According to revPBE, rutile GeO₂ has a lattice constant a of 4.523 Å and a lattice constant c of 2.912 Å. In the lab, it shows a = 4.395, c = 2.852 Å (argutite (tetragonal)).
According to PBE0, tetragonal CeK₂O₈P₂ (space group No. 141) has a lattice constant a of 6.830 Å and a lattice constant c of 17.721 Å. Measurements on it find a = 7.032, c = 16.68 Å (diffraction).
At the HSE06 level, tetragonal Cs₅P₅Se₁₂ (space group No. 81) shows a lattice constant a of 14.253 Å and a lattice constant c of 7.769 Å. In experiments on it, a = 13.968, c = 7.546 Å (292 K, diffraction).
At the vdW-DF2 level, Ni2NbSn (space group Fm-3m) shows a lattice constant a of 6.355 Å. In the lab, it shows a = 6.157 Å (experimental value quoted from Waki et al.).